Computed values

Q: What does HSE give for Hf2RuZn (P4/mmm)?
A: The density of electronic states g(E) within roughly 0.2 eV on either side of the Fermi level is 0.181 states/eV per atom and the mean Fermi velocity ⟨vF⟩ is 5.157 10⁵ m/s.

Task: estimate the r2SCAN+SOC result for LaYH₄ (P4/mmm) (1/1 SL).
Answer: ΔEf -0.8 eV atom⁻¹

Task: estimate the TPSS result for Pd₂AuCu (P4/mmm).
Answer: calculated electronic band gap 0.0 eV

In experiments on NbS (P-6m2), the volume is 15.55 Å³/atom (diffraction).
Task: estimate the r²SCAN result for NbS (P6̄m2).
Answer: volume 16 Å³ per atom

Q: What does MGGAC give for CrMo₄ (R3̄m)?
A: The density of electronic states g(E) within roughly 0.2 eV on either side of the Fermi level is 0.628 states/eV per atom.

Q: What does r²SCAN give for Co₂CuAl₂ (Cm)?
A: The density of electronic states g(E) within roughly 0.4 eV on either side of the Fermi level is 0.507 states/eV per atom, the spin polarization near EF is -34.35 % and the largest single-site spin moment (m_max) is 1.603 Bohr magnetons.

Task: estimate the PET-OMat-S (machine-learned potential) result for Nb₃Si₅As (C2) (in the Nb₃Ge₅As lattice) (remark: without LO-TO splitting).
Answer: highest phonon wavenumber at q = 0 (without LO–TO splitting) 331 cm⁻¹

Q: What does r²SCAN give for WAlO₄ (C2/m) ((001) in-plane biaxial strain of -1%)?
A: The lowest optical phonon frequency at Γ (imaginary shown as negative) is 159.5 cm⁻¹.

Q: What does HSE give for Sr₄As (Pm3̄m)?
A: The lowest optical phonon frequency at Γ (imaginary shown as negative) is 51.06 cm⁻¹.

Task: estimate the HSE result for Ga₃AlPAs₃ (Amm2).
Answer: calculated electronic band gap 1.7 eV

Q: What does PET-OMat-S (machine-learned potential) give for CaCdZn₂Te₄ (P4̄m2)?
A: The ΔEf is -0.7 eV atom⁻¹.

Q: What does GGA-PBEsol give for CaTiZnGa (F4̄3m)?
A: The stiffness matrix element C12 is 60.01 GPa, the stiffness matrix element C44 is 49.71 GPa, the largest single-site spin moment (m_max) is 0.713 Bohr magnetons, the unscreened plasma energy averaged over polarisation directions is 3.159 eV, the mean ρ0 × λ over crystal directions is 17.18 10⁻¹⁶ Ω m² and the Voigt-Reuss-Hill Poisson ratio ν_VRH is 0.313.

Q: What does r²SCAN give for Ti3Pd5 (P4/mmm) (-1.5% biaxial strain in the (001) plane) (remark: without LO-TO splitting)?
A: The highest phonon wavenumber at q = 0 (without LO–TO splitting) is 263 cm⁻¹.

Task: estimate the HSE result for YAlGe (P-62m).
Answer: density of electronic states g(E) within roughly 0.2 eV on either side of the Fermi level 0.273 states/eV per atom

Task: estimate the r²SCAN result for MgZn5S2Se4 (Cm) (-0.5% uniaxial strain along [001]).
Answer: volume 22 Å³ per atom

Task: estimate the r²SCAN result for Rh₅Ge₃ (Cmmm) (in the Rh₅Sn₃ lattice).
Answer: lowest optical phonon frequency at Γ (imaginary shown as negative) -90.45 cm⁻¹

Q: What does r2SCAN-L give for Al3N2P (P3m1)?
A: The ΔEf is -1.0 eV atom⁻¹.

Task: estimate the PET-MAD-S 1.6 (machine-learned potential) result for RhAuCu₄ (F4̄3m).
Answer: bulk modulus K 153 GPa

Q: What does SCAN+rVV10 give for BiSeO (I4/mmm) ([001] axis strained uniaxially by -1%)?
A: The volume is 20 Å³ per atom.

Task: estimate the HSE result for In2AlPAs2 (Cm).
Answer: calculated electronic band gap 1.3 eV

Task: estimate the WC+SOC result for Cs₂PdTe₂ (Immm).
Answer: calculated electronic band gap 0.7 eV

Task: estimate the HSE12 result for Mg₃N₂ (P6₃/mmc) ((0001) in-plane biaxial strain of -1.5%) (remark: without LO-TO splitting).
Answer: highest phonon wavenumber at q = 0 (without LO–TO splitting) 691 cm⁻¹

In the lab, YTaO4 (P2/c) shows a highest zone-centre phonon of 818 cm⁻¹ (M' (modified monoclinic), powder, Raman-active modes only, Raman spectroscopy).
Q: What does GGA-PBEsol give for M'-YTaO₄ (remark: without LO-TO splitting)?
A: The highest phonon wavenumber at q = 0 (without LO–TO splitting) is 801 cm⁻¹.

Q: What does PET-OMat-S (machine-learned potential) give for Ba₃P₂O₂Se₆ (P3̄m1)?
A: The volume is 29 Å³ per atom.